Simulation summary

HSE06 run on MgCd₂Se₃ (C2/m, #12) finished: theoretical widest gap near the Fermi level = 0.829 eV, theoretical gap between filled and empty levels = 0.829 eV
MS-PBEl run on Li2LaBiSe4 (P2/m), neutral La vacancy, 32-atom cell (remark: doubtful: the moment doesn't fit the electron count, so bands are partly filled on this k-mesh) finished: theoretical widest gap near the Fermi level = 1.454 eV, theoretical gap between filled and empty levels = 0.000 eV
HSE06 run on CuMn₂InSe₄ (I-42m, #121) finished: theoretical widest gap near the Fermi level = 1.969 eV, theoretical gap between filled and empty levels = 1.969 eV, largest spin moment on one atom = 4.386 μB
PBEsol run on La₂OS₂ (Ibam, #72), fluorine substituting for oxygen, 1 out of 6 finished: theoretical widest gap near the Fermi level = 0.887 eV, theoretical gap between filled and empty levels = 0.000 eV
SCAN+rVV10 run on LiScC₂O₆ (R-3, #148), germanium substituting for carbon, 1 out of 8 finished: theoretical widest gap near the Fermi level = 4.032 eV, theoretical gap between filled and empty levels = 4.032 eV
HSE06 run on MgCdZn₄S₆ (P3m1, #156), neutral hydrogen interstitial, 36 atoms/cell finished: theoretical widest gap near the Fermi level = 2.448 eV, theoretical gap between filled and empty levels = 0.000 eV
HSE06 run on In₄Ga₃AlSb₈ (Cm, #8) finished: theoretical widest gap near the Fermi level = 0.335 eV, theoretical gap between filled and empty levels = 0.335 eV
r2SCANh run on Cs₃LaI₆ (P4₂/m, #84), rubidium substituting for cesium (next to 2 Cs and 8 I), 1 out of 12 finished: theoretical widest gap near the Fermi level = 4.436 eV, theoretical gap between filled and empty levels = 4.436 eV
r2SCAN+D3(BJ) run on Y₃CuSiSe₇ (P6₃, #173), neutral yttrium vacancy defect, 24 atoms/cell (remark: doubtful: the moment doesn't fit the electron count, so bands are partly filled on this k-mesh) finished: theoretical widest gap near the Fermi level = 1.902 eV, theoretical gap between filled and empty levels = 0.000 eV
DD-r2SCANH run on rock-salt CaO (Fm-3m), Ir substituting for Ca, 1 in 16 finished: theoretical widest gap near the Fermi level = 4.397 eV, theoretical gap between filled and empty levels = 4.397 eV, net spin moment of the cell = 1 μB, largest spin moment on one atom = 0.713 μB [experiment: undoped CaO (rock-salt, Fm-3m): band gap = 7.09 eV]
DD-r2SCANH run on Bi₄CN₃₅ (P1, #1) (remark: doubtful) finished: theoretical widest gap near the Fermi level = 2.424 eV
HSE06 run on Hg₃ZnTe₄ (Amm2, #38), lithium substituting for mercury (site 1 of 2), 1 out of 12 finished: theoretical widest gap near the Fermi level = 0.618 eV, theoretical gap between filled and empty levels = 0.000 eV
DD-RSH-CAM run on monoclinic indium niobate, aluminum substituting for indium, with 25% aluminum finished: theoretical widest gap near the Fermi level = 6.035 eV, theoretical gap between filled and empty levels = 6.035 eV
HISS run on rutile GeO2 (P42/mnm), Ir substituting for Ge, 1 in 16 (remark: doubtful) finished: theoretical widest gap near the Fermi level = 2.903 eV [experiment: undoped GeO2 (rutile, P42/mnm): band gap = 4.68 eV (10 K, optical absorption)]
HSE06 run on BaCaZnP₂ (Cmc2₁, #36), strontium substituting for calcium, 1 out of 12 finished: theoretical widest gap near the Fermi level = 1.324 eV, theoretical gap between filled and empty levels = 1.324 eV
HSE06 run on ScInSe₂ (R-3m, #166) finished: theoretical widest gap near the Fermi level = 0.576 eV, theoretical gap between filled and empty levels = 0.576 eV
HSE06 run on Sc₂Ge₂Se₅ (Cm, #8), neutral selenium vacancy defect (site 1 of 5), 36 atoms/cell (remark: doubtful) finished: theoretical widest gap near the Fermi level = 0.606 eV
HSE06 run on wurtzite-stannite MgCu₂SiS₄, boron substituting for silicon, 1 out of 4 finished: theoretical widest gap near the Fermi level = 3.075 eV, theoretical gap between filled and empty levels = 0.000 eV [experiment: undoped MgCu2SiS4 (orthorhombic, Pmn21): band gap = 3.2 eV]
HSE06 run on Li₂ThTl₂S₄ (C2/m, #12), neutral thorium vacancy defect, 36 atoms/cell finished: theoretical widest gap near the Fermi level = 1.540 eV, theoretical gap between filled and empty levels = 1.540 eV
HSE06 run on rocksalt gallium nitride (Fm-3m, #225), calcium substituting for gallium, 1 out of 16 finished: theoretical widest gap near the Fermi level = 1.438 eV, theoretical gap between filled and empty levels = 0.000 eV [experiment: undoped GaN (hexagonal, P63mc): band gap = 3.36 eV (300 K)]
r²SCAN run on β′-molybdenum trioxide, silicon substituting for molybdenum (4-fold site), 1 out of 8 finished: theoretical widest gap near the Fermi level = 0.547 eV, theoretical gap between filled and empty levels = 0.547 eV [experiment: undoped MoO3 (orthorhombic alpha-MoO3, Pnma): band gap = 3.2 eV]
HSE06 run on Hg₃Zn₃S₄Se₂ (Cm, #8), neutral native zinc interstitial, 36 atoms/cell (remark: doubtful: a label or description may not fit the structure that was computed) finished: theoretical widest gap near the Fermi level = 0.818 eV, theoretical gap between filled and empty levels = 0.818 eV
PBEsol run on CsNaSe (P4/nmm, #129) finished: theoretical widest gap near the Fermi level = 2.113 eV, theoretical gap between filled and empty levels = 2.113 eV
DD-r2SCANH run on BeZnS₂ (I-42d, #122), neutral beryllium vacancy defect, 32 atoms/cell finished: theoretical widest gap near the Fermi level = 3.736 eV, theoretical gap between filled and empty levels = 0.000 eV